First-principles data

Q: What does DFT (PBE) give for Ta₂NbPO₁₀ (#6) (lattice fixed to that of Ta₂NbVO₁₀)?
A: The calculated direct gap Eg,dir is 1.742 eV.

Task: estimate the DFT (PBEsol) result for ordered Sn₀.₅Si₀.₅O₂ (#150) (lattice fixed to that of GeSiO₄).
Answer: calculated direct gap Eg,dir 2.356 eV

Q: What does hybrid DFT (HSE06) give for an atomically thin sheet of Sb₂STe₂ (biaxially strained in plane by +0.75%)?
A: The calculated direct gap Eg,dir is 1.170 eV.

Task: estimate the DFT (r2SCAN) result for MgCdHgSe₃ (#156).
Answer: calculated direct gap Eg,dir 0.732 eV

Q: What does HSE06@PBE give for GaB2Al3As6 (P31m)?
A: The calculated direct gap Eg,dir is 1.282 eV.

Task: estimate the HSE06@PBE result for BaHfN2 (R3m) (+2.4% biaxial strain in the (0001) plane, other dimensions held).
Answer: calculated direct gap Eg,dir 3.271 eV
In the lab, unstrained BaHfN2 (P4/nmm) shows a smallest direct gap of 2.18 eV (298 K, diffuse reflectance).

Task: estimate the GFN1-xTB (tight binding) result for HfSi₅N₈ (#6).
Answer: calculated direct gap Eg,dir 1.830 eV

Q: What does HSE06@PBE give for SrHfO₃ (#74)?
A: The calculated direct gap Eg,dir is 5.953 eV.
Experiment gives SrHfO3 (Pnma) a band gap of 6.1 eV (film, spectroscopic ellipsometry).

Q: What does RPBE give for elpasolite Cs₂LiYCl₆ (#225)?
A: The calculated direct gap Eg,dir is 5.065 eV.
In experiments on it, the band gap is 7.5 eV (estimate from optical spectroscopy).

Q: What does HSE06@PBE give for Ga₂CS (#156) (+2% (0001) biaxial strain)?
A: The calculated direct gap Eg,dir is 1.742 eV.

Task: estimate the GW (G0W0@LDA) result for wurtzite AlP (#186) (-3.6% (112̄0) biaxial strain).
Answer: calculated direct gap Eg,dir 2.830 eV
Experiment gives unstrained AlP (zincblende, F-43m) a smallest direct gap of 3.62 eV (298 K).

Q: What does HSE06@PBE give for YTaO₄ (#115)?
A: The calculated direct gap Eg,dir is 4.689 eV.
When YTaO4 (C2/c) is measured, the band gap is 5.0 eV (transmittance).